1. C7H3F2As in P2_1/m, No. 11: HSE06+D3(BJ) calculated smallest direct gap 3.260 eV, hole mass (harmonic mean over directions) 2.702 m_e
2. ZrTe5 (zirconium pentatelluride) in Cmcm, No. 63, +1.5% [001]/[010] shear strain: MACE-MPA-0+D3(BJ) (machine-learned potential) energy relative to the unstrained cell 0.049 meV/atom, shear stress 0.035 GPa
3. Mg4HgSe5 in R-3m, No. 166: HSE06 onset of strong absorption (10 per μm) 2.788 eV, reflectance at 589 nm 24.94 %, refractive index at 589 nm 2.994, extinction coefficient at 589 nm 0.054, refractive index at 193 nm 2.155, extinction coefficient at 193 nm 2.319
4. BaReF6 in R-3, No. 148: vdW-DF (remark: doubtful) electron effective mass 3.67 m_e
5. W3MoO12 in Pmmm, No. 47, +1.6% (010) biaxial strain: PBEsol calculated band gap 0.29 eV
6. SnCd3Se4 in I4/mmm, No. 139: PBEsol formation energy -0.47 eV/atom
7. Sr3As2 (strontium arsenide) in Immm, No. 71: r2SCAN formation energy -1.25 eV/atom [lab value: Sr3As2 (phase not stated): formation enthalpy -147.3 kcal/mol (298 K)]
8. Pd8CuAg in P4/m, No. 83: EAM (force field) elastic constant C44 69.64 GPa, Poisson's ratio (Hill average) 0.380, longitudinal speed of sound in a polycrystal 4.577 km/s, transverse speed of sound in a polycrystal 2.014 km/s, elastic Debye temperature 276.5 K
9. MgSnSi2O7 in C2, No. 5: mBJ electron effective mass 0.56 m_e
10. ZrTi2N3 in I4/mmm, No. 139, -0.75% uniaxial strain parallel to [110]: PBEsol density of states within about 0.2 eV of the Fermi level 0.382 states/eV per atom, energy relative to the unstrained cell 0.987 meV/atom, uniaxial stress, positive in tension -4.104 GPa
11. SrAgTeCl in P4/nmm, No. 129: PBEsol+D3(BJ) (remark: without LO-TO splitting) highest zone-center phonon 250 cm-1
12. SrPbW2O8 in I-4, No. 82: GAM electron effective mass 1.37 m_e
13. AlAsSiS in P3m1, +0.5% biaxial strain in the (0001) plane: rev-vdW-DF2 hole mass (harmonic mean over directions) 0.416 m_e, median energy of the optical transitions 4.451 eV, energy relative to the unstrained cell 0.466 meV/atom, mean in-plane stress, positive in tension 0.681 GPa
14. Np2Rh2Sn in P4/mbm, No. 127, +2% uniaxial strain parallel to [001]: PBEsol volume 19.8 Å³/atom
15. Ti2NbMoSe8 in Cm, No. 8, +1.5% (100) biaxial strain: r2SCAN+rVV10 density of states within about 0.4 eV of the Fermi level 0.395 states/eV per atom, spin polarisation near the Fermi level 6.30 %, largest spin moment on one atom 0.991 μB
16. Y5Cu4Ga in P4/mmm, No. 123, +2.4% uniaxial strain parallel to [001]: PBEsol volume 20.7 Å³/atom
17. ZrPt2Si2 in I4/mmm: MS1 calculated band gap 0.00 eV
18. ReSTe in Cm, No. 8: HSE06 calculated band gap 0.00 eV
19. Ag2Sn3Pb in Pn-3m: r2SCAN bulk modulus 59 GPa
20. In in Fm-3m: PBEsol volume 25.6 Å³/atom [lab value: In (I4/mmm): volume 26.14 Å³/atom (diffraction)]
21. Mo4Co3Ir in Pmm2, No. 25, at p = 2 GPa: PET-OMat-S (machine-learned potential) volume 13.4 Å³/atom
22. C12H8N2O4 in P-1, No. 2: PBEsol+D3(BJ) (remark: doubtful) hole mass (harmonic mean over directions) 4.846 m_e
23. Ba3SrTaNbO9 in P3m1, No. 156, +3% (0001) biaxial strain: r2SCAN volume 16.0 Å³/atom
24. C7H9NO2S in P1, No. 1: r2SCAN+rVV10 (remark: doubtful: it includes the strain energy of another functional's geometry) formation energy -0.29 eV/atom